crystal; space group; method; remark; volume [Å³ per atom]; lab value
beta-PbCsI3; -; PET-MAD-S 1.6 (machine-learned potential); -; 49.2; PbCsI3 (Pnma): volume 44.39 Å³/atom (293 K, diffraction)
Mn2ZnSe4; Fd-3m, cubic; MACE-MPA-0 (machine-learned potential); -; 21.8; -
Ta2NbSi6; C222; GGA-PBEsol; -; 14.3; -
Pb7S6Se; C2/m, monoclinic; PET-OMAD-S (machine-learned potential); -; 26.1; -
VNbAg6O8; C2, monoclinic; PET-OMat-S (machine-learned potential); -; 15.8; -
RhAsSe3; C2/m, monoclinic; rev-vdW-DF2; -; 22.6; -
ordered GaAs0.2Sb0.8; Imm2, orthorhombic; SevenNet-0 (machine-learned potential); -; 28.7; -
ordered AgAsS1.5TeSe0.5; Cm, monoclinic; PET-OMat-S (machine-learned potential); -; 28.2; -
InAgCs2Cl6 double perovskite; Fm-3m, cubic; LDA; -; 26.4; volume 28.68 Å³/atom (213 K, diffraction)
Al3CuPtTi; Amm2, orthorhombic; PET-OMat-S (machine-learned potential); -; 14.8; -
Sn2SiGeO8; P1; GGA-PBEsol; -; 16.7; -
FeNiSi; Cmcm; GGA-PBEsol; not the ground state; 10.7; -